Compound  Space group  Case  Theory  Remark  Result  experiment
W2B  I4/mcm  Nb substituting for W, 1 in 16  hybrid DFT (HSE06)  -  substitution energy E_sub -0.6 eV  -
Mg2RuPt9  P4/mmm  neutral Pt vacancy (site 3 of 4), 24-atom cell  HSE12s  -  D(E) averaged from about 0.4 eV below to about 0.4 eV above E_F 0.573 states/eV per atom  -
AuCa₂Pd₃Si₄  P4̄m2, #115  copper substitutional on gold, 1/4 substitution  DFT (PBEsol)  -  substitution energy E_sub 0.2 eV  -
F₄LiMn(1 1 0)  P2₁/c, #14  8.5-Å-thick slab  hybrid DFT (HSE06)  -  calculated band gap 4.0 eV  -
BaNiO₈Se₂  R3̄, #148  bromine substitutional on oxygen (3-fold site), 1/32 substitution  DFT (PBEsol)  doubtful: the cell isn't fully relaxed  M_tot per cell 9 μ_B; maximum spin magnetic moment on a single atom 1.603 μ_B  -
niobium oxytriiodide  C2, #5  molybdenum substitutional on niobium, 1/6 substitution  rVV10  -  substitution energy E_sub 2.0 eV  -
alpha-vanadium(V) oxide  Pmmn, #59  -  DFT (r2SCAN)  -  lattice parameter a 3.540 Å; unit-cell parameter b 11.53 Å; lattice constant c 4.371 Å  a = 3.545, b = 11.498, c = 4.345 Å (diffraction, on the paper's own axes)
CoFeNi₅Pt  Immm, #71  -  MACE-MPA-0 (machine-learned potential)  -  formation energy from the elements -0.1 eV atom⁻¹  -
Al₅CoCuPt  P4mm, #99  -  DFT (PBEsol)  -  D(E) averaged from about 0.2 eV below to about 0.2 eV above E_F 0.437 states/eV per atom; spin polarisation near the Fermi level 8.97 %; VRH shear modulus G 47.00 GPa; E_Hill 125.6 GPa; stiffness matrix element C11 186.3 GPa; stiffness matrix element C12 76.52 GPa  -
GaPd₂Sc₂  Immm, #71  neutral interstitial gallium, 30-atom cell, chemical potentials of the pure elements  DFT (PBEsol)  -  E_f -0.2 eV  -
Ag₈Sn(0 0 1)  I4/mmm, #139  8.1-Å-thick slab  r2SCAN+SOC  doubtful: it includes the strain energy of another functional's geometry  surface formation energy 0.9 J/m2  -
NbPd₄Pt  Cmmm, #65  -  PET-MAD-S 1.6 (machine-learned potential)  -  VRH shear modulus G 74.33 GPa; E_Hill 196.0 GPa; ν_H 0.318; polycrystalline longitudinal sound velocity 4.660 km/s; speed of sound (shear waves, polycrystal) 2.406 km/s; θ_D from elastic constants 322.5 K  -
hexagonal delafossite CuO₂Y  -  bromine substitutional on oxygen, 1/16 substitution  LDA+U  -  M_tot per cell 0.999 μ_B; maximum spin magnetic moment on a single atom 0.188 μ_B  -
IrLa₈Pt₂Ru  P2/m, #10  neutral interstitial ruthenium, 24-atom host supercell  r2SCAN+SOC  -  D(E) averaged from about 0.4 eV below to about 0.4 eV above E_F 0.830 states/eV per atom  -
AuNb₂(1 0 0)  P4/nmm, #129  10.1-Å-thick slab  HISS+SOC  -  D(E) averaged from about 0.2 eV below to about 0.2 eV above E_F 0.593 states/eV per atom  -
Au₂Cu₃InSn₆  Cm, #8  neutral gold antisite on the copper site (next to 1 Cu, 1 In and 6 Sn), 36-atom cell, chemical potentials of the pure elements  DFT (PBEsol)  -  E_f -0.3 eV  -